Computed values

ZrCo3B4 (space group No. 176) by PBE => formation energy from the elements -0.46 eV per atom
SrGeTi2O6 (space group No. 99) by r²SCAN => theoretical energy band gap 1.56 eV
TbYAl4 (space group P6/mmm) by PBE => theoretical energy band gap 0.00 eV
CdZnNbVO7 (space group P1), -1% biaxial strain in the (001) plane by PBE => theoretical min. direct gap 2.893 eV
Al2NP (space group No. 160), uniaxially strained by +2% along [1-100] by PET-MAD-S 1.6 (machine-learned potential) => mean atomic volume 15.1 Å³/atom
HfNb2Mo3N6 (space group P3m1), +3% uniaxial strain along [1-100], other dimensions held by PBEsol => density of states N(E) averaged over approximately EF ± 0.4 eV 0.397 states/eV per atom, E(ε) − E(0) 14.24 meV per atom, uniaxial stress σ (positive in tension) 14.68 GPa
ZrTiSe2Te2, two-dimensional crystal, isotropic in-plane strain of +0.75% by PBE (remark: without LO-TO splitting) => highest-frequency Γ mode without LO–TO splitting 266 cm-1
VMoSeTe3, two-dimensional crystal by PBEsol => lattice constant a 3.419 angstrom, unit-cell parameter b 5.965 angstrom, average nearest-neighbor distance 2.588 angstrom, vertical height h between the lowest and highest atoms 3.645 angstrom, shortest V–X distance (X in the first shell) 2.471 angstrom, maximum distance from V to its first-shell neighbors 2.687 angstrom
HgZnS2 (space group No. 156), uniaxially strained by +2% along [11-20] by HSE06@PBE => theoretical min. direct gap 0.949 eV
NaLiS2 (space group P63/mmc) by LDA => frequency of the lowest Γ-point optical mode (negative values denote imaginary frequencies) 38.07 cm-1
RbCdCl3 (space group No. 186), fixed RbCdBr3 cell by r²SCAN (remark: doubtful: the cells may differ in a second way, such as a distortion that only some of them made, so their differences needn't come from the stated change) => average nearest-neighbor distance 2.819 angstrom
Bi2O2Se (space group No. 139) by PET-OMAD-S (machine-learned potential) => mean atomic volume 18.2 Å³/atom [measured: volume = 18.49 Å³/atom (diffraction)]
Sr2HfPbO6 (space group Fm-3m), at 1.5 GPa by mBJ => CBM effective mass 0.43 mₑ
InMnO3 (space group No. 194), ferromagnetically ordered by PBEsol => lattice constant a 3.361 angstrom, c lattice constant 11.73 angstrom, density ρ 6.304 g/cc, average nearest-neighbor distance 1.973 angstrom
NaO3Cl (space group No. 11) by PBEsol => frequency of the lowest Γ-point optical mode (negative values denote imaginary frequencies) 31.59 cm-1, one-third of the trace of the high-frequency dielectric tensor 2.465, mean long-wavelength refractive index 1.570 [measured: NaO3Cl (G0_3, P213): refractive index = 1.5151 (at 589 nm); NaO3Cl (P213): electronic permittivity = 2.26 (square of refractive index, labelled sodium D line)]
Mg2Cd3HgTe6 (space group No. 8) by MACE-MPA-0 (machine-learned potential) (remark: without LO-TO splitting) => highest-frequency Γ mode without LO–TO splitting 234 cm-1